Calculated properties

When zinc-blende silicon carbide (+1% (111) biaxial strain, out-of-plane dimension fixed) is calculated with GW (G0W0 from PBE), the calculated smallest valence-to-conduction band gap at the same k-point is 5.497 eV. As measured, unstrained SiC (cubic, F-43m) has a smallest direct gap of 6.0 eV (300 K).
When ordered MoS0.5Te1.5 (space group P3m1) (-1% (0001) biaxial strain) is calculated with rev-vdW-DF2, the calculated smallest valence-to-conduction band gap at the same k-point is 0.654 eV.
When CdHgZn2Se4 (space group P3m1) is calculated with PBE0, the calculated smallest valence-to-conduction band gap at the same k-point is 1.540 eV.
When NaLiTaNbO6 (space group R3) is calculated with HSE06@PBE, the calculated smallest valence-to-conduction band gap at the same k-point is 6.200 eV.
When akimotoite (MgSiO3) (space group R-3) is calculated with HSE06@PBE, the calculated smallest valence-to-conduction band gap at the same k-point is 8.091 eV. When MgSiO3 (enstatite, Pbca) is measured, the band gap is 8.8 eV (300 K, normal-incidence specular reflectance).
We ran GW (G0W0 from PBEsol) on In2Si2O7 (space group C2/m) (at 12 GPa) and found that its calculated smallest valence-to-conduction band gap at the same k-point is 5.554 eV.
We ran HSEsol on ordered CdSe0.5Te0.5 (space group R3m) (-2.4% (0001) biaxial strain) and found that its calculated smallest valence-to-conduction band gap at the same k-point is 0.788 eV.
We ran PBE0@PBE on HfSi2N4 (space group Imma) and found that its calculated smallest valence-to-conduction band gap at the same k-point is 2.579 eV.
When monoclinic InGaO3 is calculated with HSE06@PBE, the calculated smallest valence-to-conduction band gap at the same k-point is 3.430 eV. Experiment gives InGaO3 (C2/m) a band gap of 3.3 eV (β-Ga2O3 type, approximate).
We ran HSE03 on cubic barium titanate (uniaxially strained by -3.6% along [111], zero transverse strain) and found that its calculated smallest valence-to-conduction band gap at the same k-point is 2.820 eV. In experiments on unstrained BaTiO3 (Pm-3m), the band gap is 3.41 eV (thermal gap from high-temperature equilibrium conductivity (above 600 C), conductivity minimum vs PO2).
We ran WC on Sc2InGaO6 (space group P-3m1) (-0.75% uniaxial strain along [0001]) and found that its calculated smallest valence-to-conduction band gap at the same k-point is 1.891 eV.
When TlLuTe2 (space group R-3m) is calculated with revPBE, the calculated smallest valence-to-conduction band gap at the same k-point is 1.580 eV.
We ran HSE06+D3(BJ)-ATM on ordered Mg0.5Zn0.5O (space group P3m1) (at 10 GPa) and found that its calculated smallest valence-to-conduction band gap at the same k-point is 3.653 eV. In the lab, Mg0.5Zn0.5O (alloy, P63mc) shows a band gap of 4.5 eV (film).
When YInN2 (space group R-3m) is calculated with HSE03, the calculated smallest valence-to-conduction band gap at the same k-point is 2.866 eV.
We ran HSE06@PBE on AlB5N6 (space group R3) (at 6 GPa) and found that its calculated smallest valence-to-conduction band gap at the same k-point is 7.036 eV.
When cubic barium stannate (+2% (111) biaxial strain) is calculated with r2SCAN+D3(BJ), the calculated smallest valence-to-conduction band gap at the same k-point is 1.498 eV. When unstrained BaSnO3 (Pm-3m) is measured, the smallest direct gap is 3.5 eV (single crystal, onset of direct absorption, approximate, ellipsometry).